formula  space group  method  E_form [eV atom⁻¹]  expt.
Fe2SiO4  Pnma, orthorhombic  LAK  -2.09  formation enthalpy = -1479.4 kJ/mol (298.15 K)
alpha-SnO  -  RPBE  -1.14  formation enthalpy = -286 kJ/mol (tetragonal)
skutterudite Fe4CeP12  -  DFT-LDA  -0.81  -
TaPbSe2  P-6m2, hexagonal  SCAN  -0.69  -
orthorhombic PtSi  Pnma, orthorhombic  vdW-DF2  -0.42  formation enthalpy = -0.62 eV/atom (298.15 K)
K3B6O10Cl  R3m, rhombohedral  optB86b-vdW  -2.51  -
Heusler MnRu2Si  Fm-3m, cubic  HSEsol  -0.66  -
hexagonal GaPtMn  P63/mmc, hexagonal  rev-vdW-DF2  -0.41  -